Simulation summary

When Hg(CN)$_2$ [I$\bar{4}$2d] is calculated with r²SCAN+rVV10, the mean atomic volume is 19.6 A^3/atom. Experiment gives Hg(CN)2 (I-42d) a volume of 20.64 Å³/atom (diffraction).